DFT results

GaB$_5$N$_4$P$_2$ in No. 38, 4.5 GPa / HSE06@PBE / calculated minimum direct band gap 1.135 eV
ordered Zn$_{0.5}$Cd$_{0.5}$Te in No. 156, -2.25% [11-20] uniaxial strain, lateral dimensions fixed / optB88-vdW / calculated minimum direct band gap 0.516 eV
Sc3Al2InN6 in Pmm2 / LDA / calculated minimum direct band gap 0.910 eV
HfSnSSe$_3$ in No. 156 / GW (G0W0 from PBEsol) / calculated minimum direct band gap 1.786 eV
MgSiAs2O8 in Amm2 / GW (G0W0 from PBE) / calculated minimum direct band gap 4.900 eV
ordered Sn$_{0.75}$Ge$_{0.25}$O$_2$ in No. 12, (010) biaxial strain, ε$_∥$ = +4.5%, ε$_⊥$ = 0 / PBEsol / calculated minimum direct band gap 0.261 eV
ordered Sb$_2$S$_{1.5}$Se$_{0.5}$Te, ultrathin sheet, in-plane uniaxial ε = +2.4%, ⊥ shortest lattice translation / HSE06@PBE / calculated minimum direct band gap 1.413 eV
BaGaBO3F2 in P63/m / HSE06@PBE / calculated minimum direct band gap 7.526 eV
zinc-blende GeC in F-43m / GFN1-xTB (tight binding) / calculated minimum direct band gap 3.019 eV
Ba$_2$H$_3$NS$_6$ in No. 189 / r²SCAN / calculated minimum direct band gap 0.931 eV
KNbS$_3$ in No. 160, +1.5% [0001] uniaxial strain, lateral dimensions fixed / HSE06@PBE / calculated minimum direct band gap 2.500 eV
Cs2PbGeBr6 in P4/mmm, on the lattice of Cs2PbGeI6 / PBEsol / calculated minimum direct band gap 1.593 eV
Ge5Si in Imm2, +1.5% biaxial strain in the (001) plane / GFN1-xTB (tight binding) / calculated minimum direct band gap 0.368 eV
SiO$_2$ in No. 122 / r²SCAN0 / calculated minimum direct band gap 8.899 eV; vs experimental value: SiO2 (P42/mnm): optical gap = 8.75 eV (single crystal, 290 K, optical absorption threshold)
ordered Hf$_{0.25}$Ti$_{0.75}$O$_2$ in No. 47, uniaxial strain ε = -0.8% along [010] / PBEsol / calculated minimum direct band gap 1.878 eV
ordered Sc$_{0.5}$Al$_{0.5}$N in No. 123, under biaxial strain of +0.8% in the (110) plane / LDA / calculated minimum direct band gap 0.493 eV
rutile SnO$_2$, under biaxial strain of -3% in the (001) plane / RPBE / calculated minimum direct band gap 0.753 eV; vs experimental value: unstrained SnO2 (P42/mnm): band gap = 3.6 eV (300 K, optical)
GeBiSbTe4 in R3m, +1.6% (0001) biaxial strain, out-of-plane dimension fixed / rev-vdW-DF2 (remark: doubtful: the gap is so narrow that the bands may be crossed or inverted) / calculated minimum direct band gap 0.122 eV; vs experimental value: unstrained GeBiSbTe4 (trigonal, R-3m): band gap = 0.2 eV
BVO$_4$ in No. 65 / GW (G0W0 from PBE) / calculated minimum direct band gap 0.859 eV
TiSe2 in P42/nmc, at 8 GPa / r²SCAN (remark: doubtful: the gap is so narrow that the bands may be crossed or inverted) / calculated minimum direct band gap 0.076 eV; vs experimental value: TiSe2 (P-3c1): band gap = 0.09 eV (film, 3 layers, 10 K, ARPES)
zincblende ZnO / HSE06 / calculated minimum direct band gap 2.377 eV; vs experimental value: band gap = 3.27 eV (zinc blende)
HfO2 in P42/mnm, on the lattice of TiO2 / HSE06 / calculated minimum direct band gap 5.959 eV; vs experimental value: unstrained HfO2 (phase not stated): smallest direct gap = 5.9 eV
AlAs in Pa-3 / HSE06 / calculated minimum direct band gap 0.989 eV; vs experimental value: AlAs (F-43m): smallest direct gap = 3.0 eV (298 K)
α-SnSe in Pnma, +3.6% shear strain between [001] and [100] / PBE / calculated minimum direct band gap 0.856 eV; vs experimental value: unstrained SnSe (orthorhombic, Pnma): smallest direct gap = 1.2 eV (300 K)